DFT results

Compound  Space group  experiment  Method  Volume [Å³ per atom]
CaZnSn  #186  volume 23.86 Å³/atom (diffraction)  r2SCAN  23.6
Tl2Ag2SiS4  #15  -  r²SCAN+rVV10  23.4
Sc2ClF5  C2/m  -  r²SCAN+rVV10  15.7
AgCuB2S4  #146  -  HSEsol  18.3
Pb2O3  #148  Pb2O3 (P21/c): volume 15.28 Å³/atom (diffraction)  r2SCAN  17.8
Sr2Ca3Mg4In  #166  -  PBE  32.6
NaMgMn2O4  #2  -  r²SCAN+U  10.4
CsAs  P21/c  CsAs (P-62m): volume 37.44 Å³/atom (diffraction)  r²SCAN+rVV10  37.3